Computed values

r2SCAN meta-GGA run on Bi2Sr2S7 [#74] finished: cell volume per atom = 26.5 A^3/atom
MN12-SX run on Ag6As2O6SeS [R3] finished: computed minimum vertical band gap = 1.667 eV
r2SCAN+SOC run on ScZrRh6 [P4/mmm] finished: DOS within ~0.2 eV of EF = 0.860 states/eV per atom
BEEF-vdW run on CdSiBr6 [#148] finished: cell volume per atom = 29.2 A^3/atom
B3LYP run on SnMgO2 [#107] finished: computed minimum vertical band gap = 3.563 eV
DFT (PBEsol) run on Au2GaSb [#166] (remark: without LO-TO splitting) finished: maximum zone-center phonon frequency (no LO-TO splitting) = 164 cm^-1
SOGGA run on LiCd9 [#123], on the lattice of Ag9Li finished: DOS within ~0.2 eV of EF = 0.291 states/eV per atom
DFT (PBEsol) run on AlMoFe [#164] (remark: not the ground state) finished: DOS within ~0.4 eV of EF = 0.739 states/eV per atom, spin polarization ratio near the Fermi energy = 22.52 %, GH = 67.15 GPa, VRH-averaged elastic modulus E = 180.8 GPa, C11 = 339.4 GPa, C12 = 153.1 GPa
DFT (PBEsol) run on BaNa2 [#194] finished: C33 = 18.25 GPa, C44 = 5.72 GPa, ν (Hill average) = 0.229, polycrystalline P-wave velocity = 2.715 km/s, transverse acoustic velocity vT in polycrystalline form = 1.609 km/s, θD from elastic constants = 150.8 K
DFT (PBEsol) run on SnRh3 [#139] finished: DOS within ~0.2 eV of EF = 1.288 states/eV per atom, ⟨vF⟩ = 2.080 10⁵ m/s, intraband plasma frequency ωp (isotropic average) = 4.047 eV, in-plane Drude plasma frequency = 4.287 eV, c-axis unscreened plasma energy = 3.516 eV, directionally averaged resistivity–mean free path product = 8.649 10⁻¹⁶ Ω m²
r2SCAN0+SOC run on rhombohedral Sb2Te3 [R-3m], +1.6% uniaxial strain along [1-100], other dimensions held finished: computed band-gap energy = 0.56 eV; vs experimental value: unstrained Sb2Te3 (rhombohedral, R-3m): band gap = 0.3 eV
r2SCAN meta-GGA run on SnAg2In2Sb [#99] finished: DOS within ~0.2 eV of EF = 0.342 states/eV per atom
vdW-DF3-opt1 run on N [C2221], at 1 GPa finished: cell volume per atom = 16.8 A^3/atom
r2SCAN meta-GGA run on Al2InP2As [#8] (remark: without LO-TO splitting) finished: maximum zone-center phonon frequency (no LO-TO splitting) = 440 cm^-1
DD-RSH-CAM run on RbBrF2 [R-3m], on the lattice of KBrF2 (remark: doubtful: a control may not isolate what it is meant to, or may not be quite as described) finished: computed minimum vertical band gap = 7.704 eV
RS-DDH run on RbCsS [P4/nmm] finished: computed band-gap energy = 3.58 eV
r2SCAN meta-GGA run on Mo2O3 [R-3c], +0.5% uniaxial strain along [11-20] (remark: without LO-TO splitting) finished: maximum zone-center phonon frequency (no LO-TO splitting) = 719 cm^-1
DFT (PBEsol) run on Sn2Zn2As3Sb [#5] finished: cell volume per atom = 26.4 A^3/atom
SevenNet-0 (machine-learned potential) run on ReRbCl6 [#148], +1% biaxial strain in the (10-10) plane finished: cell volume per atom = 30.5 A^3/atom
optPBE-vdW run on ordered AlP0.75As0.25 [#38] (remark: without LO-TO splitting) finished: maximum zone-center phonon frequency (no LO-TO splitting) = 417 cm^-1
HSE06 hybrid DFT run on Au2Pt3 [#164] finished: cell volume per atom = 16.1 A^3/atom
DFT (PBEsol) run on γ-dimagnesium silicate, +1.5% uniaxial strain along [111] (remark: without LO-TO splitting) finished: maximum zone-center phonon frequency (no LO-TO splitting) = 805 cm^-1; vs experimental value: unstrained Mg2SiO4 (Fd-3m): highest zone-centre phonon = 834 cm⁻¹ (Raman)
SCAN+rVV10 run on PtMo2Ta [#131] (remark: doubtful: it includes the strain energy of another functional's geometry) finished: ΔHf = -0.32 eV/atom
OFR2 run on PtIrW2 [#65] finished: DOS within ~0.2 eV of EF = 0.583 states/eV per atom, ⟨vF⟩ = 4.833 10⁵ m/s, relative energy vs. the Pmm2 polymorph = 55.02 meV per atom